| formula | symmetry | system | functional | remark | result | experiment |
|---|---|---|---|---|---|---|
| Al2NP | P3m1 | - | MACE-MPA-0 (machine-learned potential) | - | incompressibility 118 GPa | - |
| ordered Sc$_{0.5}$In$_{0.25}$Al$_{0.25}$N | P2/m | +1.5% strain applied along the [001] axis | MACE-MPA-0 (machine-learned potential) | - | volume per atom 11.1 A^3/atom | - |
| W$_{4}$Cr$_{2}$CN | P-3m1 | - | PW91 | doubtful | N(E) within ~0.2 eV of E$_{F}$ 0.710 states/eV per atom | - |
| HfZrO4 | P-4m2 | +0.5% biaxial strain in the (001) plane | GGA-PBE | - | calculated band gap E$_{g}$ 4.27 eV | - |
| Ba$_{4}$MnFeO$_{6}$ | Cc | - | PBE+U | - | net magnetization 0.08 μB per atom | - |
| V3Fe3C | Fd-3m | - | GGA-PBE | - | calculated gap between occupied and unoccupied bands at the sampled k-points (may overestimate the band gap, reported as 0 below 0.1 eV) 0.00 eV | - |
| LiSb$_{2}$ | Cmcm | - | GGA-PBEsol | without LO-TO splitting | highest phonon wavenumber at q = 0 (without LO–TO splitting) 306 cm⁻¹ | - |
| Li$_{2}$MnN$_{2}$ | P-3m1 | -0.75% strain applied along the [1-100] axis | r2SCAN meta-GGA | - | strain averaged over the two transverse directions 0.201 % | - |
| T′-praseodymium cuprate | - | under biaxial strain of +2.4% in the (001) plane | r2SCAN meta-GGA | - | N(E) within ~0.2 eV of E$_{F}$ 0.455 states/eV per atom; near-E$_{F}$ spin polarization 79.82 %; maximum site-projected spin moment 1.715 μ_B | unstrained Pr2CuO4 (I4/mmm): ordered moment 0.45 μB (single crystal, for Cu, 20 K, single-crystal neutron diffraction) |
| 2H-YCuO$_{2}$ | P6$_{3}$/mmc | under 9 GPa pressure | GGA-PBE | - | relative change in volume ΔV/V$_{0}$ -6.679 % | - |
| t-zirconia | - | under biaxial strain of -1% in the (001) plane | SevenNet-l3i5 (machine-learned potential) | - | volume per atom 11.6 A^3/atom | unstrained ZrO2 (P42/nmc): volume 11.13 Å³/atom (diffraction) |
| bismuth selenide (Bi$_{2}$Se$_{3}$) | R-3m | - | WC | - | N(E) within ~0.2 eV of E$_{F}$ 0.252 states/eV per atom | - |
| rutile tin dioxide | - | under biaxial strain of +2% in the (001) plane | GLLB-SC | - | conduction-band effective mass 0.24 mₑ | unstrained SnO2 (P42/mnm): electron mass 0.3 m_e (density-of-states) |
| GaBNP | P-6m2 | - | PBE+D3(BJ) | - | calculated band gap E$_{g}$ 0.15 eV | - |
| rock-salt iron(II) oxide | - | under biaxial strain of +1% in the (001) plane | DFT-LDA | - | net magnetization 1.88 μB per atom | - |
| WHfSe$_{2}$Te$_{2}$ | P-6m2 | at the lattice parameters of WMoSe$_{2}$Te$_{2}$ | r2SCAN+D3(BJ) | - | N(E) within ~0.2 eV of E$_{F}$ 0.624 states/eV per atom | - |